{"compound": "Bi3SbS2TeSe3", "space_group": "Cm", "method": "rev-vdW-DF2", "average volume per atom [Å³/atom]": 28.5}
{"compound": "SnBiSbS4", "space_group": "R3m", "method": "rVV10", "average volume per atom [Å³/atom]": 25.9}
{"compound": "ilmenite-type ZnSnO3", "space_group": "R-3", "method": "PBE+D3(BJ)", "average volume per atom [Å³/atom]": 11.7}
{"compound": "Ce2ZrO6", "space_group": "P-3m1", "method": "PET-OMat-S (machine-learned potential)", "average volume per atom [Å³/atom]": 12.8}
{"compound": "Sr2TeSe", "space_group": "#123", "method": "PET-OMAD-S (machine-learned potential)", "average volume per atom [Å³/atom]": 33.1}
{"compound": "InGa2AlAs4", "space_group": "R3m", "method": "PET-OMAD-S (machine-learned potential)", "average volume per atom [Å³/atom]": 24.1}
{"compound": "PbMg2Br6", "space_group": "Cm", "method": "PBEsol+D3(BJ)", "average volume per atom [Å³/atom]": 26.7}
{"compound": "CoNiSi4", "space_group": "#166", "method": "PBE", "average volume per atom [Å³/atom]": 13.0}
{"compound": "ZnCdMg2SO3", "space_group": "#6", "method": "LDA", "average volume per atom [Å³/atom]": 14.5}
{"compound": "titanium(IV) telluride", "space_group": "#160", "measured": "TiTe2 (P-3m1): volume = 26.76 Å³/atom (diffraction)", "method": "rev-vdW-DF2", "average volume per atom [Å³/atom]": 27.0}
{"compound": "In6Se5S", "space_group": "Cm", "method": "PBE+D3(BJ)", "average volume per atom [Å³/atom]": 28.8}
{"compound": "B1 scandium(III) nitride", "measured": "volume = 10.94 Å³/atom (diffraction)", "method": "r²SCAN", "average volume per atom [Å³/atom]": 11.5}